DFT results

With rSCAN, we obtain for orthorhombic Ir$_{2}$ScAs$_{2}$ [Fmmm, No. 69] a density of electronic states g(E) within roughly 0.4 eV on either side of the Fermi level of 0.557 states/eV per atom. With GW (G0W0@r²SCAN), we obtain for a sheet of γ-InSe [R3m] (2 layers) a theoretical smallest direct gap of 2.331 eV. In experiments on bulk InSe (rhombohedral, R3m), the smallest direct gap is 1.35 eV. With PET-OMat-S (machine-learned potential), we obtain for monoclinic PbMg$_{5}$Ge$_{6}$O$_{18}$ [C2/c, No. 15] (far pair) a pair interaction energy (negative = attractive) of -0.359 eV. Calculations on monoclinic Rh$_{2}$YCeP$_{2}$ [Pc, No. 7] with optB88-vdW yield a density of electronic states g(E) within roughly 0.4 eV on either side of the Fermi level of 1.650 states/eV per atom. With PBEsol0, we obtain for an Y dopant on a Ho site ($\mathrm{Y_{Ho}}$) in tetragonal HoNaRb$_{2}$F$_{6}$ [I4/m, No. 87] (1 in 4) a theoretical widest DOS gap near the Fermi level E$_{F}$ of 8.124 eV, a theoretical electronic gap between occupied and empty levels of 8.124 eV, a total spin magnetic moment of the cell of 12 Bohr magnetons and a largest atomic spin magnetic moment of 3.927 Bohr magnetons. Calculations on tetragonal Pd$_{3}$MoHf$_{4}$ [P4/mmm, No. 123] with r²SCAN yield a V/N of 18.1 A^3/atom. With GGA-PBEsol, we obtain for monoclinic In$_{4}$Ba$_{3}$Ge$_{2}$ [C2/m, No. 12] a density of electronic states g(E) within roughly 0.2 eV on either side of the Fermi level of 0.269 states/eV per atom, a Voigt–Reuss–Hill shear modulus of 18.73 GPa, an isotropic Young's modulus in the Voigt–Reuss–Hill (VRH) scheme of 47.19 GPa, a polycrystalline Poisson's ratio ν (Hill average) of 0.260, an aggregate compressional wave velocity V$_{P}$ of 3.058 km/s and a transverse wave speed c$_{T}$ in a polycrystalline solid of 1.743 km/s. With GGA-PBEsol, we obtain for a (010)-oriented monoclinic indium sulphide surface [P2$_{1}$/m, No. 11] (13.6 Å film) an average nearest-neighbour interatomic distance of 2.480 Å, a geometric slab thickness excluding atomic radii of 12.49 Å and a min. internuclear distance of 2.381 Å. Calculations on neutral H in an interstitial position ($\mathrm{H_{i}}$) in rhombohedral AuPd$_{3}$Ca$_{2}$ [R$\bar{3}$m, No. 166] (24-atom cell) with GGA-PBEsol yield a density of electronic states g(E) within roughly 0.4 eV on either side of the Fermi level of 0.431 states/eV per atom. Calculations on rhombohedral TlO$_{3}$Br [R3m, No. 160] with HSE12 yield a hole effective mass (harmonic mean over directions) of 1.125 mₑ. With r²SCAN, we obtain for Hf substituting for Y in YPtSi [Pnma] (1 in 8) a substitution energy of 0.76 eV. With DFT-LDA, we obtain for monoclinic ZnSeF [C2, No. 5] (remark: doubtful: it includes the strain energy of another functional's geometry) a heat of formation of -1.30 eV per atom. Calculations on a neutral Te-on-Cd antisite in CdZn3S2Te2 [Pm] (32-atom cell) with HSE yield a theoretical widest DOS gap near the Fermi level E$_{F}$ of 1.697 eV and a theoretical electronic gap between occupied and empty levels of 1.697 eV. With r²SCAN, we obtain for N substituting for C in Ti2C [R-3m] (1 in 12) a density of electronic states g(E) within roughly 0.4 eV on either side of the Fermi level of 0.659 states/eV per atom. With GGA-PBEsol, we obtain for neutral interstitial Cu ($\mathrm{Cu_{i}}$) in trigonal CuMgNaF$_{6}$ [P312, No. 149] (27-atom cell) a total spin magnetic moment of the cell of 5 Bohr magnetons and a largest atomic spin magnetic moment of 0.942 Bohr magnetons. Calculations on a (110) slab of stishovite (silicon dioxide) (8.9 Å film) with BKS (force field) yield a specific surface energy of 2.99 J/m². In the lab, SiO2 (amorphous, fused silica) shows a mean surface energy of 0.3 J/m² (approximate, solid-vapour). Calculations on tetragonal Al$_{8}$Mn$_{4}$Ca [I4/mmm, No. 139] with HISS (remark: not the ground state; doubtful) yield a density of electronic states g(E) within roughly 0.4 eV on either side of the Fermi level of 0.270 states/eV per atom. Calculations on monoclinic Hg$_{3}$ZnBeTe$_{5}$ [Pm, No. 6] with WC (remark: doubtful: it includes the strain energy of another functional's geometry) yield a ΔE$_{mix}$ vs. R3m BeZn$_{4}$Te$_{5}$ and R3m BeHg$_{4}$Te$_{5}$ of 7.251 meV atom⁻¹. With r²SCAN, we obtain for rhombohedral Bi$_{2}$Ag$_{3}$Rb$_{2}$Cs [R$\bar{3}$m, No. 166] a V/N of 36.1 A^3/atom. With r²SCAN, we obtain for cubic Ir$_{2}$Ba [P4$_{3}$32, No. 212] a theoretical band gap of 0.00 eV. Calculations on hexagonal NiY$_{2}$As$_{2}$ [P6$_{3}$/mmc, No. 194] with r²SCAN yield a V/N of 20.6 A^3/atom. Calculations on neutral antisite Ta on the Hf sublattice ($\mathrm{Ta_{Hf}}$) (site 2 of 2) in a sheet of TaHf$_{3}$Se$_{8}$ (36-atom cell) with HSE yield a density of electronic states g(E) within roughly 0.4 eV on either side of the Fermi level of 0.206 states/eV per atom. Calculations on rhombohedral HfBi$_{2}$SrS$_{6}$ [R3, No. 146] with MACE-MPA-0 (machine-learned potential) yield a V/N of 26.9 A^3/atom. Calculations on an As dopant on a Se site ($\mathrm{As_{Se}}$) (next to 3 Ti) in trigonal MoTiSe$_{2}$Te$_{2}$ [P3m1, No. 156] (1 in 8) with PET-MAD-S 1.6 (machine-learned potential) (remark: doubtful: it includes the strain energy of another functional's geometry) yield a substitution energy of 1.60 eV. With r²SCAN+D3(BJ), we obtain for a sheet of ZrPtSe2Te2 [Cm] (1 layer) (remark: doubtful) an electron affinity of 4.72 eV. Calculations on hexagonal Pt$_{3}$Fe [P6$_{3}$/mmc, No. 194] with GGA-PBEsol yield a heat of formation of -0.14 eV per atom. Experiment gives Pt3Fe (Pm-3m) a formation enthalpy of -82.6 kJ/mol, or -0.214 eV per atom (give or take 0.024). With r²SCAN, we obtain for neutral antisite Mg on the Ta sublattice ($\mathrm{Mg_{Ta}}$) in tetragonal Ir$_{4}$TaMg$_{3}$ [P4/mmm, No. 123] (32-atom cell) an average nearest-neighbor outward relaxation at the defect site of 0.037 Å and a maximum displacement of a host atom from its unrelaxed position of 0.048 Å. With MVS, we obtain for a neutral Al vacancy (site 4 of 4) in ScHf2Al9 [P4/mmm] (24-atom cell) a density of electronic states g(E) within roughly 0.4 eV on either side of the Fermi level of 0.294 states/eV per atom. Calculations on a (010)-oriented monoclinic HgPbBaO$_{2}$Br$_{2}$ surface [Cm, No. 8] (8.2 Å film) with HSE yield an ionisation energy of 5.91 eV. Calculations on a (10$\bar{1}$0)-oriented trigonal NbLi$_{2}$F$_{6}$ surface [P$\bar{3}$1m, No. 162] (12.8 Å film) with SevenNet-0 (machine-learned potential) yield a specific surface energy of 0.30 J/m². Calculations on a (100)-oriented tetragonal Al$_{2}$AuPtCa surface [P4/nmm, No. 129] (6.4 Å film) with HSE yield a theoretical band gap of 0.00 eV. Calculations on a (11$\bar{2}$0)-oriented rhombohedral Pt$_{3}$Co surface [R$\bar{3}$m, No. 166] (4.1 Å film) with r²SCAN yield a specific surface energy of 2.14 J/m².